Calculated properties

When In2AlN3 (Imm2) (-3.6% uniaxial strain along [001]) is calculated with HSE06@PBE, the calculated direct band gap is 1.664 eV. We ran GW (G₀W₀@LDA) on Al2 In1 Sb3 (P3m1) (under an applied pressure of 4.5 GPa) and found that its calculated direct band gap is 1.298 eV. When Ga2 In1 O6 Sc1 (R3) is calculated with HSE06 hybrid DFT, the calculated direct band gap is 4.575 eV. We ran GW (G₀W₀@PBE) on Al2 Ga1 In1 N4 (P-42m) and found that its calculated direct band gap is 3.074 eV. When a sheet of BaSn3O4 (on the lattice of PbSn3O4) is calculated with HSE06 hybrid DFT, the calculated direct band gap is 2.329 eV. When Cd1 O3 Zn2 (P3m1) (-1% biaxial strain parallel to (0001)) is calculated with DFT (PBE) (remark: doubtful: the gap is so narrow that the bands may be crossed or inverted), the calculated direct band gap is 0.021 eV. When WSnS4 (P-6m2) (-2.4% biaxial strain in the (0001) plane) is calculated with HSE06 hybrid DFT, the calculated direct band gap is 1.950 eV. We ran r²SCAN+rVV10 on S1 Se1 W1 (R3m) and found that its calculated direct band gap is 1.847 eV. Experiment gives S1 Se1 W1 (alloy, P63/mmc) an optical gap of 1.77 eV (1 layer, micro-photoluminescence peak).